## MnCoNi$_{2}$ (Pmmm, orthorhombic), biaxially strained by -1.6% in the (001) plane
DFT-LDA results
remark: not the ground state
net magnetization: 0.73 μB/atom

## olivine LiCoPO$_{4}$
revPBE results
net magnetization: 0.43 μB/atom
lab value: saturation moment per atom = 0.5143 μB (olivine, orthorhombic, along b, pulsed-field magnetization)

## RhCo2 (P-3m1), -1% biaxial strain in the (0001) plane
DFT (PBEsol) results
net magnetization: 1.14 μB/atom

## Mn$_{5}$CuSe$_{6}$ (R$\bar{3}$, rhombohedral)
DFT-LDA results
remark: not the ground state
net magnetization: 1.61 μB/atom